Computed values

When Zr3IrNi2Zn3 (P-62m) is calculated with SevenNet-l3i5 (machine-learned potential), the heat of formation is -0.52 eV atom⁻¹. When a (0001) slab of Rh2In3 (about 11 Å thick, with Cd for the outermost In) is calculated with HSE06, the calculated bandgap is 0.00 eV. When Ba3Ge2Si2 (Immm) is calculated with r2SCAN, the cell length a is 4.193 Å, the lattice parameter b is 5.093 Å and the cell length c is 19.27 Å. We ran rev-vdW-DF2 on MoSi2-type Ti2Pd (I4/mmm) and found that its density of states N(E) averaged over approximately EF ± 0.4 eV is 0.780 states/eV per atom. We ran PBEsol on As substituting for Si (site 1 of 2) in Nb2IrPdSi2 (Pmc21) (1 in 8) and found that its density of states N(E) averaged over approximately EF ± 0.4 eV is 0.532 states/eV per atom. When Sr6Se2TeS3 (Cm) is calculated with r2SCAN, the reciprocal of the direction-averaged inverse hole effective mass is 0.559 m₀ and the energy relative to the composition-weighted average of Sr3SeTe2 and Sr3SeS2 in their P-3m1 forms is 22.83 meV atom⁻¹. We ran PBEsol on CsKS2 (P-62m) and found that its heat of formation is -0.96 eV atom⁻¹. When NiCuTe (P4/nmm) is calculated with PBEsol+DMFT, the largest local d moment surviving at long times in the paramagnet is 0.068 μB, the max. d-shell μ_inst is 0.933 μB and the mass enhancement factor is 1.246. We ran r2SCAN on the (110) surface of Pt4Pd5Zn (Pmmm) (9.0 Å film) and found that its mean nearest-neighbor separation is 2.716 Å, its separation of the film's two opposite outermost atomic planes is 6.930 Å and its minimum interatomic distance is 2.676 Å. When the neutral point defect V_I in Rb2TeBr4I2 (I4/m) (36-atom cell) is calculated with r²SCAN+rVV10, the total spin moment ms of the cell is 1 μB and the largest single-site spin moment (m_max) is 0.334 μB. When LiMnCl3 (R-3) is calculated with SevenNet-0 (machine-learned potential), the G_Hill is 5.70 GPa, the modulus of elasticity (Hill average) is 15.46 GPa, the elastic modulus C11 is 38.03 GPa, the elastic modulus C12 is 14.82 GPa, the elastic modulus C13 is 6.55 GPa and the elastic modulus C33 is 32.24 GPa. When a (001)-oriented surface of Y3Sc2 (C2/c) (4.1 Å film) is calculated with N12, the electron work function is 2.87 eV. When Ca3ZnMnO6 (R-3c) is calculated with r2SCAN (remark: not the ground state), the cell length a is 9.108 Å and the cell length c is 10.58 Å. When it is measured, a = 9.133, c = 10.623 Å (25 K, neutron powder diffraction). We ran HSE06 on Al4InGaP4As2 (Cm) and found that its average distance from In to its 4 nearest neighbors is 2.526 Å and its average distance from Al to its 4 nearest neighbors is 2.407 Å. When SnSi6C4Ge3 (P1) is calculated with HSE06, the density of states N(E) averaged over approximately EF ± 0.4 eV is 0.109 states/eV per atom. We ran HISS+SOC on a (110)-oriented surface of SrPtO3 (Cmcm) (12.2 Å film) and found that its calculated bandgap is 2.57 eV. When Ti2MnSe6 (C2/m) is calculated with rVV10, the net spin moment is 0.31 μB/atom. We ran r²SCAN+D3(BJ)+SOC on the neutral point defect V_Se in NbWS3Se (Pm) (36-atom cell) and found that its density of states N(E) averaged over approximately EF ± 0.4 eV is 0.338 states/eV per atom. When the point defect Mo_Hf in Hf2PSe2 (R-3m) (1 in 14) is calculated with HSEsol, the density of states N(E) averaged over approximately EF ± 0.4 eV is 0.226 states/eV per atom. When a (110)-oriented surface of CaLa (P4/nmm) (7.9 Å film) is calculated with r2SCAN, the density of states N(E) averaged over approximately EF ± 0.2 eV is 1.368 states/eV per atom. We ran HSE06 on the point defect Sb_Cd (site 1 of 2) in MgCdTe2 (Cm) (1 in 12) and found that its calculated width of the largest electronic gap close to EF is 1.254 eV, its calculated E_LUMO − E_HOMO is 1.254 eV, its total spin moment ms of the cell is 1 μB and its largest single-site spin moment (m_max) is 0.430 μB. When the neutral point defect V_N (next to 6 Ta) in Ta2MoN3 (P-6m2) (24-atom cell) is calculated with PBEsol, the density of states N(E) averaged over approximately EF ± 0.4 eV is 0.372 states/eV per atom. We ran HSE06 on Bi substituting for S (site 1 of 3) in WSn3S5Se3 (Cm) (1 in 10) and found that its substitution energy is 0.17 eV. We ran r2SCAN on a (001) slab of Nb2VC2 (about 11 Å thick (on the ordered crystal's own axes), with W for the outermost V) and found that its electron work function is 3.48 eV.